Calculated properties

Formula  Symmetry  Case  experiment  Theory  Remark  Magnetic moment [μB/atom]
O4TiV  I-4m2  cell parameters taken from TiNbO4  -  LDA  -  0.2
Ag12Cr2Mo  I4/m  -  -  LDA  -  0.5
Cu2GaO4V  P-6m2  -  -  HSE  -  0.2
Cs2Li2RhO4  Immm  -  -  GGA-PBEsol  -  0.1
L12 TiCo3  Pm-3m  -  -  r²SCAN  doubtful  0.7
InNiPtRu  F-43m  -  -  r²SCAN  -  0.6
Zr2CrWTa4C8  P-1  -1.5% biaxial strain in the (001) plane  -  OFR2  -  0.1
Hf2O8TiV  C222  biaxially strained by +2% in the (100) plane  -  WC  -  0.1
FeV2  P-3m1  cell parameters taken from V2Ru  -  LDA  -  0.0
Ag5Co  Cmmm  -  -  LDA  not the ground state  0.3
SSe3V2  Pmm2  cell parameters taken from Mo2SSe3  -  vdW-DF-C09  -  0.3
AlMn5Pb2  I4/mmm  -  -  GGA-PBEsol  -  1.6
AuCo2Sn  P4/mmm  biaxially strained by +2% in the (100) plane, cell otherwise fixed  -  GGA-PBEsol  -  0.3
cubic FeO3Sr  -  spin spiral, turn angle 120°  FeO3Sr (Pm-3m): saturation moment per atom 0.7 μB (in a saturating field, 4 K, pulsed-field magnetization along [111])  HSE  -  0.0
MnCoFe2  P4/mmm  -  -  WC  -  1.9
Fe2Pb3Rh8SnZn2  I4/mmm  uniaxial [001] strain of +1.6%  -  HSE12s  doubtful: the run may have ended in a false, metastable or unconverged electronic or spin state  0.6
FePt4Zn  P4/mmm  -  -  LDA  -  0.6
AlIn2Mn5  I4/mmm  -  -  GGA-PBEsol  -  1.2
Ca2O8V3  C2/m  biaxially strained by +0.75% in the (001) plane  -  HISS  -  0.2
Cl4Fe  I-42m  -  -  LDA  -  0.8
L12 Ni3Pt  -  +2.4% [110]/[001] shear strain  unstrained Ni3Pt (Cu3Au type (L1_2), ordered, Pm-3m): saturation moment per atom 0.38 μB (annealed, ordered; extrapolated to 0 K)  r²SCAN  -  0.7
LaMnSi2  Cmcm  -  saturation moment per atom 0.45 μB (powder, 4.2 K, magnetisation extrapolated to infinite field)  r²SCAN  doubtful: the cell isn't fully relaxed  0.8
CoN2  Pnnm  -  -  r2SCAN+SOC  -  0.2
MgMn2O6Pb  R3  -  -  r²SCAN  -  0.6